Simulation summary

With GW (G0W0 from PBEsol), we obtain for InBN2 in No. 115 (4.5 GPa) a theoretical minimum direct band gap of 1.655 eV.
With HISS, we obtain for In4S4TeSe in Imm2 a theoretical minimum direct band gap of 2.849 eV.
Calculations on CsRb2NbSe3Te in No. 8 (under uniaxial strain of +3% in the [010] direction, other dimensions fixed) with HISS yield a theoretical minimum direct band gap of 2.924 eV, a total energy per atom referenced to zero strain of 2.152 meV atom⁻¹ and a uniaxial stress (tension positive) of 0.549 GPa.
With rMS-RPBEl, we obtain for CaIrO3-type MgGeO3 ((010) biaxial strain, ε = +1%) a theoretical minimum direct band gap of 2.797 eV. In the lab, unstrained MgGeO3 (Pbca) shows an optical gap of 5.68 eV (polycrystal, 295 K, diffuse reflectance).
With GGA-PBEsol, we obtain for Pb4CdSe5 in No. 166 a theoretical minimum direct band gap of 0.275 eV.
With DD-RSH-CAM, we obtain for Zn2SeTe in I-42d a theoretical minimum direct band gap of 2.458 eV. When ZnSe0.5Te0.5 (alloy, F-43m) is measured, the band gap is 2.12 eV.
Calculations on In3AlPAs3 in No. 25 (1 GPa) with HSE yield a theoretical minimum direct band gap of 1.123 eV.
Calculations on CdO in No. 223 with TASK yield a theoretical minimum direct band gap of 1.569 eV. Measurements on CdO (rocksalt, Fm-3m) find a smallest direct gap of 2.3 eV (optical band gap).
Calculations on Y2Ge2O7 in No. 12 ((001) biaxial strain, ε = +1%) with HSE yield a theoretical minimum direct band gap of 5.864 eV, a total energy per atom referenced to zero strain of 1.612 meV atom⁻¹ and an average in-plane normal stress (+ tensile, − compressive) of 1.822 GPa.
With DSH, we obtain for zinc-blende BeS in No. 216 a theoretical minimum direct band gap of 7.486 eV.
Calculations on BaMgPH in P63mc (-2% biaxial strain in the (0001) plane) with HSE yield a theoretical minimum direct band gap of 2.300 eV, a total energy per atom referenced to zero strain of 6.201 meV atom⁻¹ and an average in-plane normal stress (+ tensile, − compressive) of -2.221 GPa.
Calculations on BeIn2SnAs2P2 in No. 5 (1 GPa) with GGA-PBEsol yield a theoretical minimum direct band gap of 0.556 eV.